First-principles data

Within DFT (PBEsol), SiGe (I212121) (remark: without LO-TO splitting) is found to have a highest phonon wavenumber at q = 0 (without LO–TO splitting) of 472 cm^-1. Measurements on Si0.5Ge0.5 (diamond-type random alloy, Fd-3m) find a highest zone-centre phonon of 490 cm⁻¹ (film, 300 K, Raman scattering).